DFT results

We ran DFT (r2SCAN) on Cu2AgRh (P4/mmm) and found that its formation energy per atom is 0.1 eV atom⁻¹. Experimentally, CaSi2 (R-3m) has a = 3.825, c = 15.882 Å (3-layer polytype, powder X-ray diffraction). Experimentally, CaSi2 (C12, R-3m) has a density of 2.5 g/cm³. When 3R-calcium disilicide (R-3m) is calculated with DFT (PBEsol), the cell parameter a is 3.810 Å, the lattice parameter c is 15.67 Å, the mass density is 2.435 g/cm^3 and the mean nearest-neighbour (NN) spacing is 2.622 Å. As measured, ZnCdSe2 (alloy, F-43m) has a band gap of 2.1 eV (experimental value quoted from Adachi's 2009 compilation). When ZnCdSe2 (P-4m2) is calculated with HSE06@PBE, the theoretical energy gap is 1.7 eV. In experiments on Ir (Fm-3m), the C44 is 256 GPa (fcc, 298 K), the Poisson's ratio is 0.26 (fcc, 293 K), the longitudinal speed of sound is 5380 m/s (fcc, 293 K), the transverse speed of sound is 3050 m/s (fcc) and the Debye temperature is 420 K (low-temperature value). We ran DFT (PBEsol) on face-centered cubic iridium and found that its elastic tensor component C44 is 282.9 GPa, its Hill-averaged Poisson ratio is 0.241, its longitudinal wave velocity of the polycrystalline aggregate is 5.591 km s⁻¹, its polycrystalline transverse sound velocity is 3.267 km s⁻¹ and its θD^el is 446.9 K. Experiment gives CdTe (F-43m) a volume of 34.01 Å³/atom (diffraction). We ran r2SCAN+rVV10 on zinc-blende cadmium(II) telluride and found that its cell volume per atom is 35 Å^3/atom. When wurtzite BP (P63mc) (+1.6% biaxial strain in the (11-20) plane) is calculated with PBE+rVV10L, the direction-averaged hole mass mh (harmonic mean) is 0.360 m_0, the E(ε) − E(0) is 7.995 meV/atom and the mean in-plane normal stress in the tension-positive convention is 6.736 GPa. We ran DFT (PBE) on cubic distrontium silicide (Fm-3m) and found that its theoretical minimum direct band gap is 0.428 eV. We ran PBE+D2 on L12 ScAl3 (Pm-3m) (at 5 GPa) and found that its electronic density of states near the Fermi level (within about 0.2 eV) is 0.294 states/eV per atom and its average electron speed at the Fermi level is 7.843 10⁵ m/s. We ran DFT (r2SCAN) on SnAgPd2 (P-6m2) (on the lattice of Au2AgSn) and found that its electronic density of states near the Fermi level (within about 0.2 eV) is 0.342 states/eV per atom, its average electron speed at the Fermi level is 7.078 10⁵ m/s, its directionally averaged bare plasma frequency is 5.194 eV, its free-carrier plasma energy in the ab plane is 5.527 eV, its free-carrier plasma energy in the c direction is 4.454 eV and its direction-averaged ρλ is 15.40 10⁻¹⁶ Ω m². When α-germanium(II) telluride (R3m) (+1.5% biaxial strain in the (0001) plane) is calculated with PBE0@PBE, the theoretical minimum direct band gap is 1.540 eV. When Al2GaN3 (I4/mmm) is calculated with GLLB-SC, the direction-averaged hole mass mh (harmonic mean) is 0.833 m_0. We ran CHGNet 0.3.0 (machine-learned potential) on elpasolite dipotassium sodium aluminum hexafluoride and found that its longitudinal wave velocity of the polycrystalline aggregate is 5.075 km s⁻¹, its polycrystalline transverse sound velocity is 2.865 km s⁻¹ and its θD^el is 393.2 K. We ran PET-OMat-S (machine-learned potential) on D03 AlCu3 (+2.4% biaxial strain in the (001) plane) (remark: without LO-TO splitting) and found that its top zone-centre optical mode is 281 1/cm. We ran DFT (PBE) on Al2CuAg (Fm-3m) and found that its electronic density of states near the Fermi level (within about 0.2 eV) is 0.392 states/eV per atom and its average electron speed at the Fermi level is 8.843 10⁵ m/s. In experiments on unstrained SiC (3C, F-43m), the hole mass is 0.45 m_e. We ran GFN1-xTB (tight binding) on 3C-SiC (F-43m) (+5.4% shear strain between [001] and [110]) and found that its direction-averaged hole mass mh (harmonic mean) is 0.764 m_0, its E(ε) − E(0) is 18.15 meV/atom and its shearing stress (τ) is 9.553 GPa. In experiments on TaAl (phase not stated), the formation enthalpy is -19.2 kcal/mol, or -0.416 eV/atom (298 K). We ran DFT (r2SCAN) on TaAl (P4/mmm) and found that its formation energy per atom is -0.3 eV atom⁻¹.